Computed values

MnLiGe2As4 (space group I-4) was studied in the learned potential PET-OMATPES, at its own relaxed structure and not DFT's, where its volume V after geometry optimisation with a machine-learned force field equals 23.11 Å³/atom, its formation energy ΔEf with structures relaxed and evaluated by a machine-learned interatomic potential equals -0.227 eV/atom and its energy relative to competing phases from a machine-learning potential at its own optimized geometries equals 74 meV atom⁻¹.
Within the learned potential PET-MAD, at its own relaxed structure and not DFT's, AgCsSbTe (space group P4/nmm) is found to have a volume V after geometry optimisation with a machine-learned force field of 35.95 Å³/atom, a formation energy ΔEf with structures relaxed and evaluated by a machine-learned interatomic potential of -0.464 eV/atom and an energy relative to competing phases from a machine-learning potential at its own optimized geometries of 140 meV atom⁻¹.
Pt8Ni12Mn3B6 (space group Fm-3m) was studied in the learned potential PET-OMATPES, at its own relaxed structure and not DFT's, where its volume V after geometry optimisation with a machine-learned force field equals 11.36 Å³/atom, its formation energy ΔEf with structures relaxed and evaluated by a machine-learned interatomic potential equals -0.311 eV/atom and its energy relative to competing phases from a machine-learning potential at its own optimized geometries equals 97 meV atom⁻¹.
Within the learned potential PET-MAD, at its own relaxed structure and not DFT's, Ga2Mg3Te2O12 (space group C2) is found to have a volume V after geometry optimisation with a machine-learned force field of 11.35 Å³/atom, a formation energy ΔEf with structures relaxed and evaluated by a machine-learned interatomic potential of -1.902 eV/atom and an energy relative to competing phases from a machine-learning potential at its own optimized geometries of 100 meV atom⁻¹.
Lu11Ni6In2 (space group Cm) was studied in the learned potential PET-OMATPES, at its own relaxed structure and not DFT's, where its volume V after geometry optimisation with a machine-learned force field equals 21.57 Å³/atom, its formation energy ΔEf with structures relaxed and evaluated by a machine-learned interatomic potential equals -0.412 eV/atom and its energy relative to competing phases from a machine-learning potential at its own optimized geometries equals 52 meV atom⁻¹.
Within the learned potential PET-MAD, at its own relaxed structure and not DFT's, Cu2PO4F (space group C2/c) is found to have a volume V after geometry optimisation with a machine-learned force field of 11.39 Å³/atom, a formation energy ΔEf with structures relaxed and evaluated by a machine-learned interatomic potential of -1.567 eV/atom and an energy relative to competing phases from a machine-learning potential at its own optimized geometries of 48 meV atom⁻¹.
ThPO4I (space group P21/c) was studied in the learned potential PET-MAD, at its own relaxed structure and not DFT's, where its volume V after geometry optimisation with a machine-learned force field equals 20.70 Å³/atom, its formation energy ΔEf with structures relaxed and evaluated by a machine-learned interatomic potential equals -2.903 eV/atom and its energy relative to competing phases from a machine-learning potential at its own optimized geometries equals -22 meV atom⁻¹.
VCrCl4F (space group C2/c) was studied in the learned potential PET-OMATPES, at its own relaxed structure and not DFT's, where its volume V after geometry optimisation with a machine-learned force field equals 23.63 Å³/atom, its formation energy ΔEf with structures relaxed and evaluated by a machine-learned interatomic potential equals -1.857 eV/atom and its energy relative to competing phases from a machine-learning potential at its own optimized geometries equals 61 meV atom⁻¹.
HgCuKC3N3 (space group Cm) was studied in the learned potential PET-MAD, at its own relaxed structure and not DFT's, where its volume V after geometry optimisation with a machine-learned force field equals 20.31 Å³/atom, its formation energy ΔEf with structures relaxed and evaluated by a machine-learned interatomic potential equals 0.167 eV/atom and its energy relative to competing phases from a machine-learning potential at its own optimized geometries equals 337 meV atom⁻¹.
Within the learned potential PET-MAD, at its own relaxed structure and not DFT's, Cu2AsTe3 (space group R-3) is found to have a volume V after geometry optimisation with a machine-learned force field of 22.94 Å³/atom, a formation energy ΔEf with structures relaxed and evaluated by a machine-learned interatomic potential of 0.073 eV/atom and an energy relative to competing phases from a machine-learning potential at its own optimized geometries of 140 meV atom⁻¹.
Within the learned potential PET-OMat, at its own relaxed structure and not DFT's, InCd4Sm (space group F-43m) is found to have a volume V after geometry optimisation with a machine-learned force field of 25.45 Å³/atom, a formation energy ΔEf with structures relaxed and evaluated by a machine-learned interatomic potential of -0.103 eV/atom and an energy relative to competing phases from a machine-learning potential at its own optimized geometries of 166 meV atom⁻¹.
K2Zr2S5 (space group C2/m) was studied in the learned potential PET-MAD, at its own relaxed structure and not DFT's, where its volume V after geometry optimisation with a machine-learned force field equals 27.14 Å³/atom, its formation energy ΔEf with structures relaxed and evaluated by a machine-learned interatomic potential equals -1.764 eV/atom and its energy relative to competing phases from a machine-learning potential at its own optimized geometries equals 6 meV atom⁻¹.
Zr2Sr3O9 (space group Cmc21) was studied in the learned potential PET-MAD, at its own relaxed structure and not DFT's, where its volume V after geometry optimisation with a machine-learned force field equals 13.49 Å³/atom, its formation energy ΔEf with structures relaxed and evaluated by a machine-learned interatomic potential equals -2.982 eV/atom and its energy relative to competing phases from a machine-learning potential at its own optimized geometries equals 52 meV atom⁻¹.
NaSb3F10 (space group R3) was studied in the learned potential PET-MAD, at its own relaxed structure and not DFT's, where its volume V after geometry optimisation with a machine-learned force field equals 21.61 Å³/atom, its formation energy ΔEf with structures relaxed and evaluated by a machine-learned interatomic potential equals -2.522 eV/atom and its energy relative to competing phases from a machine-learning potential at its own optimized geometries equals 60 meV atom⁻¹. In the lab, NaSb3F10 (P63) shows a volume of 16.14 Å³/atom (diffraction).
Within the learned potential PET-MAD, at its own relaxed structure and not DFT's, Sn2AsP (space group P4/mmm) is found to have a volume V after geometry optimisation with a machine-learned force field of 22.69 Å³/atom, a formation energy ΔEf with structures relaxed and evaluated by a machine-learned interatomic potential of -0.002 eV/atom and an energy relative to competing phases from a machine-learning potential at its own optimized geometries of 44 meV atom⁻¹.
Nb2I7Br (space group Cc) was studied in the learned potential PET-MAD, at its own relaxed structure and not DFT's, where its volume V after geometry optimisation with a machine-learned force field equals 36.75 Å³/atom, its formation energy ΔEf with structures relaxed and evaluated by a machine-learned interatomic potential equals -0.598 eV/atom and its energy relative to competing phases from a machine-learning potential at its own optimized geometries equals 50 meV atom⁻¹.